Computed values

PbLaPSe (R3m) by PBEsol => electron band mass 0.57 m_e
ScAuGa (Imm2) by PET-OMAD-S (machine-learned potential) => Debye temperature (elastic) 301.3 K
Ti2Co2Ag (P4/mbm), constrained to the Hf2Co2Ag lattice by vdW-DF3-opt2 => density of states N(E) averaged over approximately EF ± 0.2 eV 1.071 states/eV per atom
Lu4Pd5In (P4/mmm), constrained to the Sc4Pd5In lattice by HSE06 => calculated band gap 0.00 eV
FePtPd3Ir3 (Pmm2), spin-parallel state by PBEsol => calculated band gap 0.00 eV
WCu7 (I4/mmm) by MACE-MPA-0 (machine-learned potential) => formation enthalpy 0.25 eV per atom
Mn (P63/mmc) by MACE-MPA-0 (machine-learned potential) => volume per atom 11.1 Å^3/atom [measured: Mn (I-43m): volume 12.20 Å³/atom (diffraction)]
In2Br3I3 (P-6), at 3 GPa by PBEsol+D3(BJ) => volume per atom 28.5 Å^3/atom
Mg2Sc2Ti (I4/mmm), sheared by +2.25% between the [001] and [110] axes by PET-OMAD-S (machine-learned potential) (remark: doubtful: it relaxed to a cell whose proportions differ from the given one's by over 8%) => ΔE vs. the undeformed cell 1.498 meV/atom, shear component of the stress tensor 0.993 GPa
Ta3Sn (Pm-3n), +1% uniaxial strain along [111] by PBEsol => density of states N(E) averaged over approximately EF ± 0.2 eV 1.146 states/eV per atom, ΔE vs. the undeformed cell 0.608 meV/atom, applied uniaxial stress (σ > 0 for tension) 0.843 GPa
Hf2Zr2S5Te3 (Pm), -3.6% uniaxial strain along [001] by r2SCAN+D3(BJ) => volume per atom 25.5 Å^3/atom
Pd4AgCuAl2 (R-3m) by PBEsol => density of states N(E) averaged over approximately EF ± 0.2 eV 0.404 states/eV per atom
In2GaB2N5 (Cm) by r2SCAN => average of the 4 shortest interatomic distances from the Ga site 1.933 angstrom
MgY2Ag (I-4m2) by PET-OMAD-S (machine-learned potential) => G_VRH 21.61 GPa, Young's modulus E in the Hill approximation 56.52 GPa, highest Γ-point phonon frequency of the simulation cell 244.0 1/cm, relative energy E_rel (reference: P4mm ordering) 24.63 meV/atom, νH 0.308, vL (polycrystal) 3.859 km/s
MgCdBeSnS4 (I-4) by HSE06 => calculated band gap 1.05 eV
Mo3S3Se2Te (P3m1) by GFN1-xTB (tight binding) (remark: doubtful: it relaxed to a cell whose proportions differ from the given one's by over 8%) => electron band mass 0.86 m_e
B3AlAs4 (Amm2) by r2SCAN (remark: without LO-TO splitting) => maximum zone-center phonon frequency (no LO-TO splitting) 677 1/cm
Cr2Mo5 (C2/m) by MACE-MPA-0 (machine-learned potential) => volume per atom 14.7 Å^3/atom
In2B2PAs3 (Cm), ε_biax = +1.5% in the (010) plane by PBEsol => ΔE vs. the undeformed cell 4.827 meV/atom, average in-plane stress (σxx + σyy)/2 (tensile > 0) 2.681 GPa
BaCuMnS3 (P2_1/m) by HSE06 => maximum site-projected spin moment 3.984 μB
ZnCoS2 (P-4m2), on the lattice of ZnCoSe2 by HSE12s => calculated band gap 3.89 eV
NaAlSiO4 (I-4) by PBEsol (remark: without LO-TO splitting) => maximum zone-center phonon frequency (no LO-TO splitting) 962 1/cm
Au2CdSiS2Se2 (Fmm2) by MACE-MPA-0 (machine-learned potential) => volume per atom 24.2 Å^3/atom
chrysene (C18H12), P = 1 GPa by rVV10 => calculated lowest direct bandgap 2.288 eV [measured: C18H12 (C2/c) at ambient pressure: optical gap 3.3 eV (20 K, transmission EELS)]